Calculated properties

## Ga7CCl12 in R-3, 8 GPa
PET-OMAD-S (machine-learned potential) results
mean atomic volume: 18 Å^3/atom

## TaSbO5 in Cmcm
PET-MAD-S 1.6 (machine-learned potential) results
mean atomic volume: 18 Å^3/atom

## Cd2SSe in P-4m2
GGA-PBE results
mean atomic volume: 28 Å^3/atom

## KLiNb2S6 in R32
DFT-LDA results
mean atomic volume: 20 Å^3/atom

## Ga3As2P in P3m1
DFT-LDA results
mean atomic volume: 21 Å^3/atom

## SnCoH3 in Cmcm
GGA-PBE results
mean atomic volume: 11 Å^3/atom

## Ba2LaCu3O7 in Pmmm, at 7.5 GPa
GGA-PBEsol results
mean atomic volume: 13 Å^3/atom

## PbBaZr2O6 in P4/mmm, uniaxial strain ε = +1% along [100]
r²SCAN results
mean atomic volume: 15 Å^3/atom

## L12 Pt3In in Pm-3m, -1.6% (111) biaxial strain
GGA-PBEsol results
mean atomic volume: 16 Å^3/atom
measured: unstrained Pt3In (Pm-3m): volume = 15.86 Å³/atom (diffraction)

## ScB3N4 in Imm2, 3 GPa
GFN1-xTB (tight binding) results
mean atomic volume: 9 Å^3/atom

## zinc-blende GaBi
r²SCAN results
mean atomic volume: 32 Å^3/atom

## Mo2S3Te in Imm2
PBE+D3(BJ) results
mean atomic volume: 19 Å^3/atom

## Li2TaNbS6 in Pmc21
GGA-PBE results
mean atomic volume: 21 Å^3/atom

## InGaP2 in Cm, 1.5 GPa
GFN1-xTB (tight binding) results
mean atomic volume: 24 Å^3/atom

## VHI in P63/mmc, 2 GPa
GGA-PBE results
mean atomic volume: 23 Å^3/atom

## Sr2TiRuO6 in I4/m, +1.6% biaxial strain in the (001) plane
GGA-PBE results
mean atomic volume: 13 Å^3/atom

## YSc2AlN4 in Pmm2
MACE-MPA-0 (machine-learned potential) results
mean atomic volume: 12 Å^3/atom

## Li2HgI4 in P-42m
GGA-PBEsol results
mean atomic volume: 36 Å^3/atom

## Mo in Im-3m
GGA-PBE results
mean atomic volume: 16 Å^3/atom
measured: volume = 15.59 Å³/atom (diffraction)

## VPtTe4 in P2/m, at 6 GPa
GGA-PBEsol results
mean atomic volume: 23 Å^3/atom

## In4Al2N4AsP in Cm, uniaxial strain ε = +2% along [010]
r²SCAN results
mean atomic volume: 17 Å^3/atom

## SnWS3Se in P3m1
rev-vdW-DF2 results
mean atomic volume: 21 Å^3/atom

## Sn2BiTaO6 in R-3
r²SCAN results
mean atomic volume: 15 Å^3/atom

## Zr2Ag in I4/mmm
DFT-LDA results
mean atomic volume: 20 Å^3/atom
measured: volume = 21.08 Å³/atom (diffraction)

## PbGeSi14 in P-42m
GGA-PBEsol results
mean atomic volume: 21 Å^3/atom

## PbAs2S4 in Pnma, -0.75% (010) biaxial strain
PET-OMat-S (machine-learned potential) results
mean atomic volume: 24 Å^3/atom
measured: unstrained PbAs2S4 (Pnma): volume = 23.16 Å³/atom (diffraction)

## In3P2As in P3m1
PBEsol+D3(BJ) results
mean atomic volume: 25 Å^3/atom

## CoBiTe in P2/m, uniaxial strain ε = +2.4% along [100]
GGA-PBE results
mean atomic volume: 23 Å^3/atom

## CsK2Co2F9 in P63/mmc
PBE+U results
mean atomic volume: 17 Å^3/atom

## wurtzite MgTe
PET-MAD-S 1.6+D3(BJ) (machine-learned potential) results
mean atomic volume: 33 Å^3/atom
measured: volume = 32.42 Å³/atom (diffraction)

## stannite-type Cu2ZnSnSe4, +0.8% (001) biaxial strain
GGA-PBEsol results
mean atomic volume: 23 Å^3/atom
measured: unstrained Cu2ZnSnSe4 (I-42m): volume = 22.93 Å³/atom (diffraction)

## LaMnC2 in P41
GGA-PBE results
mean atomic volume: 14 Å^3/atom